DFT results

Within r2SCAN, orthorhombic CrScSr₂O₅ in Ima2, No. 46 is found to have a largest local spin magnetic moment μ_spin of 2.780 Bohr magnetons.
cubic WHfEuNaO₆ in F4̄3m, No. 216 was studied in PBEsol+U, where its largest local spin magnetic moment μ_spin equals 6.737 Bohr magnetons.
Zr9CoNi6In14 in Fm-3m was studied in PBE, where its largest local spin magnetic moment μ_spin equals 1.550 Bohr magnetons.
Within r2SCAN, tetragonal FeCs₃F₅ in P4/mbm, No. 127 is found to have a largest local spin magnetic moment μ_spin of 3.700 Bohr magnetons.
tetragonal Ni₂NaF₆ in P4₂nm, No. 102 was studied in r2SCAN, where its largest local spin magnetic moment μ_spin equals 2.140 Bohr magnetons.
Mg2Cr3AlO8 in C2/m was studied in r2SCAN, where its largest local spin magnetic moment μ_spin equals 2.880 Bohr magnetons.
trigonal MnAs₂O₆ in P3̄1m, No. 162 was studied in PBE+U, where its largest local spin magnetic moment μ_spin equals 4.556 Bohr magnetons.
Within PBE+U, Rh3MnO6 in Cmmm is found to have a largest local spin magnetic moment μ_spin of 4.490 Bohr magnetons.
tetragonal TiScLa₂O₆ in P4/mmm, No. 123 (at 4.5 GPa) was studied in r2SCAN (remark: doubtful), where its largest local spin magnetic moment μ_spin equals 0.517 Bohr magnetons.
rhombohedral V₃NO₇ in R3m, No. 160 was studied in PBE+U, where its largest local spin magnetic moment μ_spin equals 1.930 Bohr magnetons.
An atomically thin sheet of MoVO₅ (+2% uniaxial strain in its plane, at right angles to a shortest lattice vector) was studied in r2SCAN (remark: doubtful), where its largest local spin magnetic moment μ_spin equals 0.628 Bohr magnetons.
Experimentally, CrPO4 (Cmcm) has an ordered moment of 2.55 μB (for Cr, 5 K, powder neutron diffraction). Within HSEsol, beta-CrPO4 in Cmcm (remark: not the ground state) is found to have a largest local spin magnetic moment μ_spin of 2.894 Bohr magnetons.
In the lab, unstrained FeTiO3 (ilmenite, R-3) shows an ordered moment of 4 μB (for Fe). ilmenite FeTiO₃ in R3̄, No. 148 (+2% uniaxial strain along [0001]) was studied in PBE+U, where its largest local spin magnetic moment μ_spin equals 3.589 Bohr magnetons.
Within PBE, trigonal CoCdLiF₆ in P3̄1c, No. 163 (spins ferromagnetic) is found to have a largest local spin magnetic moment μ_spin of 2.990 Bohr magnetons.
Within r2SCAN, LaBiFe2O6 in R3 (-0.8% biaxial strain in the (0001) plane) is found to have a largest local spin magnetic moment μ_spin of 3.919 Bohr magnetons, an energy difference ΔE with respect to the unstrained lattice of 1.708 meV/atom and a mean in-plane stress σ∥ (positive = tensile) of -2.773 GPa.
monoclinic NiFeAs₂O₈ in Pc, No. 7 was studied in PBE+U, where its largest local spin magnetic moment μ_spin equals 4.260 Bohr magnetons.
orthorhombic VNbO₅ in Pnma, No. 62 was studied in PBE+U, where its largest local spin magnetic moment μ_spin equals 0.000 Bohr magnetons.
rhombohedral ScMn₂BiO₆ in R3, No. 146 (-1.6% biaxial strain in the (0001) plane) was studied in HSE06, where its largest local spin magnetic moment μ_spin equals 4.346 Bohr magnetons.
In experiments on MnBaSb2 (I4/mmm), the ordered moment is 3.95 μB (for Mn, at 4 K, by neutron diffraction, on a single crystal). Within HSE06, tetragonal MnBaSb₂ in I4/mmm, No. 139 (+1% biaxial strain in the (001) plane) is found to have a largest local spin magnetic moment μ_spin of 4.331 Bohr magnetons.
Mn7CoO12 in R-3 was studied in PBE+U, where its largest local spin magnetic moment μ_spin equals 3.970 Bohr magnetons.
Within PBE+U, EuAuAl in Pnma is found to have a largest local spin magnetic moment μ_spin of 6.740 Bohr magnetons.
Cu2CoInF7 in Imma was studied in r2SCAN, where its largest local spin magnetic moment μ_spin equals 2.770 Bohr magnetons.
CoFe2CrO6 in C2/m was studied in PBE+U, where its largest local spin magnetic moment μ_spin equals 4.240 Bohr magnetons.
Within r2SCAN, hexagonal MnCoY₂O₆ in P6̄m2, No. 187 is found to have a largest local spin magnetic moment μ_spin of 3.684 Bohr magnetons.
tetragonal RuAlLa₂S₆ in P4/mmm, No. 123 was studied in LDA (remark: doubtful), where its largest local spin magnetic moment μ_spin equals 0.763 Bohr magnetons.
Within PBE+U, triclinic V₂PdAgF₁₁ in P1̄, No. 2 is found to have a largest local spin magnetic moment μ_spin of 1.460 Bohr magnetons.
triclinic Fe₂SrP₄O₁₄ in P1̄, No. 2 (-1.5% biaxial strain in the (001) plane) was studied in PBEsol (remark: not the ground state), where its largest local spin magnetic moment μ_spin equals 4.077 Bohr magnetons, its energy difference ΔE with respect to the unstrained lattice equals 2.843 meV/atom and its mean in-plane stress σ∥ (positive = tensile) equals -2.175 GPa.
monoclinic VCl₂ in C2/m, No. 12 was studied in HSE06, where its largest local spin magnetic moment μ_spin equals 2.620 Bohr magnetons.
Within PBE+U, orthorhombic FeCdBO₄ in Pnma, No. 62 is found to have a largest local spin magnetic moment μ_spin of 4.280 Bohr magnetons.
Within PBEsol+U, TiVO4 in Cm (+2.4% biaxial strain in the (010) plane) is found to have a largest local spin magnetic moment μ_spin of 1.050 Bohr magnetons.
Within PBE+U, monoclinic Rh₄Gd₄Si₃ in C2/c, No. 15 is found to have a largest local spin magnetic moment μ_spin of 6.940 Bohr magnetons.
monoclinic CrMoSi₂ in P2₁, No. 4 (-2.4% biaxial strain in the (001) plane) was studied in PBE (remark: doubtful), where its largest local spin magnetic moment μ_spin equals 1.319 Bohr magnetons.